formula  space group  case  lab value  theory  remark  result
GaGeAsSe  P3m1  600 K  -  r2SCAN+rVV10  -  median speed of the phonons responsible for heat conduction along the hardest heat-flow direction 0.91 km s⁻¹; κ-weighted median phonon lifetime for transport along the least conductive direction 45 ps
NiSeO$_4$·H$_2$O  C2/c  -  -  r2SCAN+U and HSE06  -  frequency of the highest polar LO mode 3300 cm⁻¹
TiNiSi-type LaPtSn  Pnma  -  -  DFT-r2SCAN  -  rms vibrational amplitude of Sn in the a direction at 298 K 0.096 angstrom; b-axis RMS displacement of Sn at 298 K 0.082 angstrom; u$_{rms}$ of Sn along c at 298 K 0.084 angstrom
AgScCr$_2$O$_8$·2H$_2$O  P$\bar{1}$  -  -  DFT-r2SCAN  -  static dielectric constant ε$_0$ 11
Sr$_2$Bi$_2$O$_2$Se$_3$  C2/m  holes in the valence band  -  HSE06+SOC  -  Seebeck coefficient (1e+18 cm⁻³ doping, 300 K) 418 μV K⁻¹; Seebeck coefficient (1e+19 cm⁻³ doping, 300 K) 230 μV K⁻¹; Seebeck coefficient (1e+20 cm⁻³ doping, 300 K) 106 μV K⁻¹; Seebeck coefficient (1e+21 cm⁻³ doping, 300 K) 34 μV K⁻¹
CuHg2BS4  I-4  -  -  HSE06+SOC  -  intrinsic electrical conductivity in the a direction divided by the relaxation time at 900 K 0.0035 ×10¹⁸ per Ω m s; c-axis electrical conductivity per relaxation time σ/τ of the undoped material at 900 K 0.0023 ×10¹⁸ per Ω m s
SrMgO$_2$  Pnma  -  -  DFT-r2SCAN  -  heat capacity per unit mass at constant volume and 298 K 0.561 J/g·K
Ag$_3$BiS$_3$  R3c  -  -  DFT-r2SCAN  -  optical dielectric constant 8.50; ionic part of the relative permittivity 6.84; RI 2.92; refractive index anisotropy (Δn) 0.105; normal-incidence reflectivity from ε$_∞$ 0.239; optical polarizability 27.2 Å³ per formula unit
ZrVO$_4$  P2/c  -  -  DFT-HSE06  -  optical dielectric constant 5.53; RI 2.35; refractive index anisotropy (Δn) 0.160; normal-incidence reflectivity from ε$_∞$ 0.163; optical polarizability 8.98 Å³ per formula unit
SrZnF$_4$  I4$_1$/a  -  -  DFT-r2SCAN  -  root-mean-square displacement of Sr along one axis at 0 K 0.041 angstrom; root-mean-square displacement of Zn along one axis at 0 K 0.047 angstrom; root-mean-square displacement of F along one axis at 0 K 0.070 angstrom
Zn$_5$Se$_4$S  P3m1  -  -  DFT-r2SCAN  -  optical dielectric constant 6.12; ionic part of the relative permittivity 3.04; RI 2.47; refractive index anisotropy (Δn) 0.019; normal-incidence reflectivity from ε$_∞$ 0.180; optical polarizability 33.3 Å³ per formula unit
TlC6OF5  P-1  electrons  -  HSE06+SOC  -  Seebeck coefficient (1e+18 cm⁻³ doping, 900 K) -595 μV K⁻¹; Seebeck coefficient (1e+19 cm⁻³ doping, 900 K) -397 μV K⁻¹; Seebeck coefficient (1e+20 cm⁻³ doping, 900 K) -208 μV K⁻¹; Seebeck coefficient (1e+21 cm⁻³ doping, 900 K) -71 μV K⁻¹
monoclinic HfO$_2$  P2$_1$/c  -  -  DFT-r2SCAN  -  hole Fröhlich coupling constant 3.7; Fröhlich coupling constant α$_e$ 2.8
zircon-type YAsO$_4$  I4$_1$/amd  -  -  DFT-r2SCAN  -  heat capacity per unit mass at constant volume and 298 K 0.481 J/g·K
Sr$_5$(BO$_3$)$_3$Br  C222$_1$  -  -  DFT-r2SCAN  -  Froehlich coupling parameter of the electron polaron 3.16; E$_b$ (electron polaron) 145 meV; polaron-renormalized electron effective mass 1.0 m₀; hole Fröhlich coupling constant 8.59; average LO phonon energy 44 meV
GeTeSe  P1  300 K  -  r2SCAN+rVV10  -  lattice thermal conductivity κ$_L$ 2.3 W m-1 K-1; lattice contribution to thermal conductivity in the isotopically pure limit 2.4 W m-1 K-1; lattice thermal conductivity at a crystallite size of 100 nm 1.8 W m-1 K-1; thermal diffusivity due to phonons 1.8 mm²/s; constant-volume heat capacity 1.28 MJ/(m³ K); anharmonic phonon linewidth as a percentage of phonon frequency (weighted by heat capacity) 1.6
Rb$_2$S$_3$  Cmc2$_1$  negative charge carriers (e⁻)  -  r2SCAN+SOC  -  Seebeck coefficient (1e+18 cm⁻³ doping, 300 K) -484 μV K⁻¹; Seebeck coefficient (1e+19 cm⁻³ doping, 300 K) -289 μV K⁻¹; Seebeck coefficient (1e+20 cm⁻³ doping, 300 K) -118 μV K⁻¹; Seebeck coefficient (1e+21 cm⁻³ doping, 300 K) -29 μV K⁻¹
BaSiO$_3$  P2$_1$2$_1$2$_1$  -  -  DFT-r2SCAN  signs depend on the cell's orientation  r63 (electronic contribution) -0.10 pm/V; r41 (electronic contribution) -0.10 pm/V; r52 (electronic contribution) -0.10 pm/V
MgGaAlSe$_4$  I$\bar{4}$  -  -  r2SCAN+rVV10  -  F$_{vib}$(50 K) 35 meV/atom; F$_{vib}$(100 K) 30 meV/atom; F$_{vib}$(200 K) 12 meV/atom; F$_{vib}$(298 K) -18 meV/atom; F$_{vib}$(600 K) -149 meV/atom; F$_{vib}$(1000 K) -383 meV/atom
Li$_2$O  P4$_2$/mnm  -  Li2O (Fm-3m): electronic permittivity 2.68 (infrared reflectivity); Li2O (antifluorite (C1), Fm-3m): refractive index 1.644 (at 589 nm)  DFT-HSE06  -  optical dielectric constant 2.71; RI 1.65; refractive index anisotropy (Δn) 0.107; normal-incidence reflectivity from ε$_∞$ 0.060; optical polarizability 2.42 Å³ per formula unit
Na$_2$SnTeO$_6$  P2$_1$/c  -  -  DFT-r2SCAN  -  heat capacity per unit mass at constant volume and 298 K 0.496 J/g·K
stannite Cu$_2$ZnSiS$_4$  I$\bar{4}$2m  300 K  -  DFT-r2SCAN  -  median heat-carrier MFP 180 nm; median phonon group velocity (heat-carrying modes) 2.9 km s⁻¹; thermal-conductivity-weighted median phonon lifetime 47 ps
SrV$_{10}$O$_{15}$  Cmce  -  -  DFT-HSE06  -  optical dielectric constant 7.02; RI 2.65; refractive index anisotropy (Δn) 0.773; normal-incidence reflectivity from ε$_∞$ 0.204; optical polarizability 44.3 Å³ per formula unit
La$_2$CuAlS$_5$  Cmc2$_1$  -  -  DFT-r2SCAN  -  heat capacity per unit mass at constant volume and 298 K 0.387 J/g·K